Calculated properties

compound  symmetry  system  method  volume per atom [Å3/atom]  experiment
Li2CdPb  Fm-3m, cubic  -  revPBE  20.9  volume 18.71 Å³/atom (diffraction)
Ta2VC3  C2/c, monoclinic  -  DFT-PBEsol  10.4  -
Sn2GeC  P-4m2, tetragonal  -  DFT-PBEsol  21.6  -
CdI2-type rhodium ditelluride  -  -  PET-OMat-S (machine-learned potential)  24.7  RhTe2 (Pa-3): volume 22.27 Å³/atom (diffraction)
scheelite SrWO4  I41/a  at 8 GPa  DFT-PBEsol  13.2  -
CdGa2S2Se2  C2, monoclinic  -  DFT-PBEsol  23.7  -
SnGeSi4  P3m1, trigonal  -  DFT-PBE  23.5  -
ordered HgS0.5Te0.5  P3m1, trigonal  under uniaxial strain of +1% in the [0001] direction  DFT-PBE  32.3  -